Computed values

formula; symmetry; system; lab value; functional; remark; result
Ti₃Pt₄Bi₄; I4̄2m, no. 121; under biaxial strain of +2% in the (100) plane; -; HSE06 hybrid DFT; -; theoretical bandgap energy 0.73 eV
BaSr3O8; Pmm2; +1.12% shear strain between [001] and [100]; -; evGW0@r²SCAN; -; "strong-absorption onset (α = 10 μm⁻¹) 7.218 eV; R at 589 nm 5.258 %; index of refraction at 589 nm 1.595; extinction coefficient at 589 nm 0.000; index of refraction at 193 nm 1.793; extinction coefficient at 193 nm 0.124"
MnRh2Si; Fm-3m; -; -; r2SCAN meta-GGA; -; cell volume per atom 13.2 Å³ per atom
IGZO (InGaZnO₄); R3m, no. 160; under biaxial strain of -3% in the (112̄0) plane; -; DFT (PBEsol); doubtful; directionally averaged hole effective mass (harmonic mean) 1.125 m_0
Ta₂CN; I4₁/amd, no. 141; -; -; r2SCAN meta-GGA; -; ΔH_f -0.88 eV atom⁻¹
SrAu2ZnSn; F222; F222 order; -; r2SCAN meta-GGA; -; cell volume per atom 23.2 Å³ per atom
C₆H₆S₆; P2₁/c, no. 14; at 1.5 GPa; C6H6S6 (P21/c) at ambient pressure: volume 13.81 Å³/atom (293 K, diffraction); r²SCAN+D3(BJ); -; cell volume per atom 12.2 Å³ per atom
AgZnInSe3; Cm; -; -; WC; doubtful: it includes the strain energy of another functional's geometry; ΔH_f -0.45 eV atom⁻¹
MgMnRh₂; Fm3̄m, no. 225; -; -; PBEsol+DMFT; not the ground state; "maximum dynamically screened moment of a d shell in the paramagnetic state 3.810 μB; maximum short-time (τ = 0) d-shell moment 3.939 μB"
MgSnF6; P-31c; -; -; DFT (PBEsol); -; electron effective mass m* 0.62 m_0
Ni₆Cu₅Al; Immm, no. 71; uniaxially strained by -1% along [010]; -; EAM (force field); -; cell volume per atom 11.6 Å³ per atom
Y₆Ir₃CoNi₂Zn₃; Imm2, no. 44; uniaxially strained by -2.25% along [001]; -; DFT-LDA; -; density of states N(E) averaged over approximately E_F ± 0.4 eV 0.689 states/eV per atom
VFeCoNi; Pmmm, no. 47; at 3 GPa; -; DFT (PBEsol); doubtful: the cells may be in different spin or electronic states, so their differences needn't come from the stated change; total magnetic moment per atom 0.44 μB per atom
gallium monoxide (GaO); Imm2, no. 44; -; -; DFT-LDA; -; electron effective mass m* 0.28 m_0
ordered K₀.₂Na₀.₈Cl; Immm, no. 71; -; -; r2SCAN meta-GGA; -; cell volume per atom 24.0 Å³ per atom
Sc₄SSeTe₄; R3m, no. 160; -; -; PET-OMat-S (machine-learned potential); doubtful: it includes the strain energy of another functional's geometry; ΔH_f -1.34 eV atom⁻¹